Computed values

When antifluorite Rb2S in Fm-3m (+1.5% uniaxial strain along [001]) is calculated with PBEsol (remark: doubtful), the mh* (harmonic average over directions) is 2.462 m_e. When AsGa2InP2 in P3m1, no. 156 is calculated with PBEsol, the lowest zone-centre optic mode frequency (negative when imaginary) is 53.15 1/cm, the average κL at room temperature is 29.61 W/(m·K), the lattice thermal conductivity κ⊥ (normal to c) at room temperature is 31.62 W/(m·K), the c-axis lattice thermal conductivity at room temperature is 25.60 W/(m·K) and the mean κ_lat of the monoisotopic crystal at room temperature is 30.17 W/(m·K). When 2H-Si (under biaxial strain of +2% in the (0001) plane) is calculated with PBE, the ΔE vs. the undeformed cell is 10.77 meV atom⁻¹ and the mean in-plane stress (negative in compression) is 4.083 GPa. When cubic CdS in F-43m, no. 216 (pressurized to 6 GPa) is calculated with PBEsol, the mh* (harmonic average over directions) is 0.283 m_e, the modulus of rigidity (Hill average) is 12.51 GPa, the E_Hill is 35.83 GPa, the elastic stiffness c11 is 96.32 GPa and the elastic stiffness c12 is 84.13 GPa. As measured, CdS (P63mc) at ambient pressure has a shear modulus of 15 GPa. As measured, CdS (hexagonal, P63mc) at ambient pressure has a Young's modulus of 42 GPa (293 K, polycrystal average from single-crystal data). As measured, CdS (wurtzite, zincblende) at ambient pressure has a hole mass of 0.8 m_e (300 K). We ran r²SCAN on AlB2-type B2Zr and found that its atomic volume is 10.3 A^3/atom. In experiments on B2Zr (P6/mmm), the volume is 10.18 Å³/atom (diffraction). We ran rev-vdW-DF2 on body-centered cubic Li (under biaxial strain of +1.6% in the (001) plane) and found that its DOS near EF (about ±0.2 eV) is 0.482 states/eV per atom, its mean carrier speed at the Fermi energy is 8.312 10⁵ m/s, its directionally averaged bare plasma frequency is 6.713 eV, its ab-plane unscreened plasma frequency is 6.684 eV, its c-axis unscreened plasma energy is 6.771 eV and its ⟨ρλ⟩ (orientational average) is 9.389 10⁻¹⁶ Ω m². In experiments on unstrained Li (Im-3m), the plasma energy is 6.4 eV (by fitting optical data) and the plasma energy is 6.4 eV (Drude fit to optical data). We ran PBEsol on indium scandium nitride (In2ScN3) in P-3m1, no. 164 (remark: doubtful) and found that its average high-frequency dielectric constant is 9.598 and its n∞ (orientational average) is 3.098. When ordered Sc0.5In0.5N in P-4m2, no. 115 (under biaxial strain of -2% in the (001) plane) is calculated with PET-OMAD-S (machine-learned potential), the ΔE vs. the undeformed cell is 5.474 meV atom⁻¹ and the mean in-plane stress (negative in compression) is -3.013 GPa. We ran r²SCAN on CsCl-type MgTl and found that its DOS near EF (about ±0.4 eV) is 0.357 states/eV per atom. We ran LDA on spinel CdAl2S4 in Fd-3m and found that its CBM effective mass is 0.35 m_e. When hcp Re in P63/mmc, no. 194 is calculated with r²SCAN, the DOS near EF (about ±0.2 eV) is 0.726 states/eV per atom and the mean carrier speed at the Fermi energy is 5.225 10⁵ m/s. We ran PBEsol on HfNi2Si2 in I4/mmm and found that its ρ_calc is 8.840 g/cm³, its mean nearest-neighbour distance is 2.365 Å, its cell length a is 3.711 Å, its c is 9.604 Å and its Hf-site bond length averaged over the 16 nearest neighbours is 2.949 Å. When hafnium platinum silicide (HfPtSi) in F-43m, no. 216 is calculated with RPBE, the VRH Poisson's ratio is 0.320, the longitudinal acoustic velocity (polycrystalline average) is 4.542 km/s, the S-wave velocity of the polycrystalline material is 2.335 km/s and the Debye temperature derived from elastic moduli is 290.3 K. We ran PBEsol on intermetallic CuAl in P4/mmm, no. 123 and found that its E_form is -0.17 eV atom⁻¹. Measurements on CuAl (C2/m) find a formation enthalpy of -9.8 kcal/mol, or -0.212 eV/atom (298 K). We ran PET-OMAD-S (machine-learned potential) on zirconium titanium carbide (ZrTi2C3) in Immm, no. 71 and found that its modulus of rigidity (Hill average) is 148.7 GPa, its E_Hill is 370.1 GPa, its VRH Poisson's ratio is 0.244, its longitudinal acoustic velocity (polycrystalline average) is 8.814 km/s, its S-wave velocity of the polycrystalline material is 5.126 km/s and its Debye temperature derived from elastic moduli is 763.5 K. We ran PBEsol on zinc-blende GaAs in F-43m (at 2 GPa) and found that its K0 is 79 GPa. Experimentally, GaAs (F-43m) at ambient pressure has a bulk modulus of 75.5 GPa (300 K, adiabatic). We ran PBEsol on B2 AlRu and found that its K0 is 221 GPa. Experimentally, it has a bulk modulus of 208 GPa. We ran PBEsol on F6NaP in Fm-3m, no. 225 (under biaxial strain of +4.5% in the (001) plane) and found that its lowest zone-centre optic mode frequency (negative when imaginary) is 25.00 1/cm. When alpha-ILiO3 is calculated with PBEsol, the elastic stiffness c33 is 58.91 GPa, the elastic stiffness c44 is 22.98 GPa, the VRH Poisson's ratio is 0.219, the longitudinal acoustic velocity (polycrystalline average) is 4.002 km/s, the S-wave velocity of the polycrystalline material is 2.400 km/s and the Debye temperature derived from elastic moduli is 337.8 K. Experiment gives ILiO3 (P63) a C33 of 55.9 GPa (α, single crystal, constant electric field), a C44 of 17.83 GPa (hexagonal, single crystal, 298 K, constant electric field), a Poisson's ratio of 0.232 (hexagonal, 293 K, Hill average from single-crystal elastic constants, ultrasonic pulse), a longitudinal speed of sound of 3.864 km/s (hexagonal, 298 K, Hill average of measured adiabatic single-crystal elastic constants), a transverse speed of sound of 2.205 km/s (hexagonal, 293 K, Hill average from single-crystal elastic constants, ultrasonic pulse) and a Debye temperature of 311.2 K (hexagonal, 298 K, from elastic constants, Hill average of measured adiabatic single-crystal elastic constants). We ran PBEsol on intermetallic W5Ti3 in R32, no. 155 and found that its elastic stiffness c33 is 274.8 GPa, its elastic stiffness c44 is 66.35 GPa, its VRH Poisson's ratio is 0.403, its longitudinal acoustic velocity (polycrystalline average) is 4.611 km/s, its S-wave velocity of the polycrystalline material is 1.858 km/s and its Debye temperature derived from elastic moduli is 249.4 K. When alpha-Pt2Si (uniaxial strain ∥ [100]: +1.5%) is calculated with PBEsol, the DOS near EF (about ±0.2 eV) is 0.259 states/eV per atom, the mean carrier speed at the Fermi energy is 10.09 10⁵ m/s, the directionally averaged bare plasma frequency is 7.177 eV, the ⟨ρλ⟩ (orientational average) is 10.81 10⁻¹⁶ Ω m², the ΔE vs. the undeformed cell is 1.904 meV atom⁻¹ and the uniaxial stress σ (positive in tension) is 2.531 GPa. When GaAlBAs3 in P3m1 (+3% biaxial strain in the (11-20) plane) is calculated with HSE03, the calculated Eg^dir is 0.451 eV. We ran PBE on intermetallic TiNiSn in F-43m, no. 216 (using the HfNiSn cell parameters) and found that its total magnetic moment per atom is 0.00 μB per atom. We ran PBE on intermetallic CoCuAl2 in Fm-3m, no. 225 and found that its atomic volume is 12.4 A^3/atom. When Al2AsP in P-4m2 (3 + 3 superlattice) is calculated with PBEsol, the average κL at room temperature is 34.57 W/(m·K), the lattice thermal conductivity κ⊥ (normal to c) at room temperature is 41.43 W/(m·K), the c-axis lattice thermal conductivity at room temperature is 20.86 W/(m·K) and the mean κ_lat of the monoisotopic crystal at room temperature is 34.57 W/(m·K). When rock salt CTi is calculated with PBEsol, the DOS near EF (about ±0.2 eV) is 0.151 states/eV per atom, the mean carrier speed at the Fermi energy is 5.580 10⁵ m/s, the directionally averaged bare plasma frequency is 3.598 eV and the ⟨ρλ⟩ (orientational average) is 23.51 10⁻¹⁶ Ω m². We ran PBEsol on Al in I41/amd, no. 141 and found that its (ρλ)_ab is 5.061 10⁻¹⁶ Ω m² and its ρλ along the c-axis is 4.325 10⁻¹⁶ Ω m². We ran PBEsol on tin phosphide (SnP) in I4mm, no. 107 and found that its cell length a is 3.820 Å, its c is 5.936 Å, its ρ_calc is 5.739 g/cm³ and its mean nearest-neighbour distance is 2.612 Å. When it is measured, a = 3.831, c = 5.963 Å (GeP type, tetragonal, high-pressure phase quenched to ambient, powder X-ray diffraction) and the density is 5.68 g/cm³ (GeP type, tetragonal, high-pressure phase quenched to ambient, powder X-ray diffraction). When calcium nickel phosphide (CaNi2P2) in I4/mmm, no. 139 (using the CaNi2Si2 cell parameters) is calculated with PW91, the DOS near EF (about ±0.2 eV) is 0.482 states/eV per atom. When IrPtNiAl3 in P4mm is calculated with PBEsol, the atomic volume is 13.1 A^3/atom. We ran GFN1-xTB (tight binding) on ordered Ga0.5Al0.5As in P3m1, no. 156 and found that its atomic volume is 22.8 A^3/atom. We ran PBE+D3(BJ) on B1 BaS and found that its atomic volume is 32.3 A^3/atom. Measurements on it find a volume of 32.58 Å³/atom (diffraction).